Simulation summary

[r2SCAN] NiRhAs(110) surface (P4/nmm), non-spin-polarized: work function = 4.66 eV
[r2SCAN] Ba3V2O8 (R-3m): total (electronic + ionic) dielectric constant = 19.4; vs measured: static permittivity 11 (ceramic, microwave frequency, sintered at 1600 C)
[r2SCAN, harmonic] Y5Ga3 (P63/mcm): lowest zone-center optical phonon frequency from r2SCAN (imaginary modes shown as negative) = -38 cm⁻¹, r2SCAN frequency of the highest-lying Γ phonon before the LO-TO correction = 196 cm⁻¹, lowest phonon frequency at cell-doubling wave vectors from r2SCAN (negative values denote imaginary modes) = -31 cm⁻¹, most negative vibrational frequency with the r2SCAN meta-GGA (0 if all frequencies are real) = -38 cm⁻¹, highest phonon frequency calculated with r2SCAN = 196 cm⁻¹
[r2SCAN] Sr2RhO3 (Immm): maximum on-site magnetic moment = 0.44 μB, Js = 0.00 T, energy of the lowest non-ferromagnetic order relative to the ferromagnetic state = -10 meV per magnetic atom
[the study of a defect (r2SCAN, against HSE06's band edges)] MgBeSe2 (I-42d), Cu atom occupying a Mg lattice site: ΔEf of the defect at midgap under optimal growth conditions for its formation = 0.03 eV
[the study of adsorption in HSE06 (starting from r2SCAN+rVV10's structures)] InSbSe3 (Cmc21), (010) surface (remark: at this coverage): hybrid-DFT (HSE06) adsorption energy for *H = 1.29 eV
[HSE06] Cd4ZnTe5 (R3m): computed Eg^dir = 1.57 eV; vs measured: Cd0.8Zn0.2Te (alloy, F-43m): optical gap 1.57 eV (300 K, transmission cut-on energy, optical transmission)
[HSE06] InS (P63/mmc): computed Eg^dir = 1.60 eV; vs measured: InS (Pnnm): smallest direct gap 2.44 eV (single crystal, 300 K, optical measurements)
[r2SCAN] Lu15Bi16ReO48 (P1): mean atomic volume = 15.1 Å^3/atom
[r2SCAN] Ni6Cd2CN (P4/mmm): computed electronic band gap = 0.00 eV
[r2SCAN] Zr3TiMo8O32(111) surface (C2): E_surf = 0.59 J m-2
[r2SCAN+rVV10] RbH2I3O9 (P1): ΔEf = -0.72 eV/atom
[r2SCAN] LiTb16P15 (Im-3m) (remark: 4f moments left out): magnetic moment = 0.00 μB/atom
[r2SCAN+U] Fe(SeO3)F (P21/c): ρ_calc = 4.32 g/cc, energy above the convex hull of competing phases = -19 meV/atom
[r2SCAN] YHfN2 (R-3m), dilute Cu solute: Cu solution enthalpy = 1.84 eV, solution energy of Cu at the solubility limit = 1.84 eV, change in crystal volume on incorporating a single copper impurity = -3.2 Å3, heat of solution at saturation minus that from the element = 0.00 eV
[r2SCAN] RhAuSn2(01-11) surface (P-3m1): work function = 4.51 eV
[r2SCAN+rVV10] PSe (P21/c): magnetic moment = 0.00 μB/atom
[r2SCAN+rVV10] Mg4NiRh(10-12) surface (P6222), non-spin-polarized: E_surf = 1.39 J m-2
[r2SCAN] PdCrW2O8 (Cmmm): ρ_calc = 8.14 g/cc, energy above the convex hull of competing phases = 180 meV/atom, E_coh = 5.78 eV/atom, N(EF) = 0.06 per eV per atom
[RPBE] YPt4In4(0001) surface (P63/mmc): hydrogen adsorption energy calculated with the RPBE functional = -0.01 eV, CO adsorption energy using the revised PBE functional of Hammer, Hansen and Nørskov = -0.607 eV, E_ads(H) − E_ads(CO) (RPBE) = 0.60 eV
[HSE06] Rb2TeS (Pnma): computed electronic band gap = 2.70 eV
[r2SCAN] LaY15Au16(211) surface (Fm-3m): E_surf = 1.10 J m-2
[r2SCAN] Mg2CdSe3 (Cc): magnetic moment = 0.00 μB/atom
[r2SCAN] Na3POS3 (Cmc21): ρ_calc = 2.17 g/cc, energy above the convex hull of competing phases = -11 meV/atom, E_coh = 3.70 eV/atom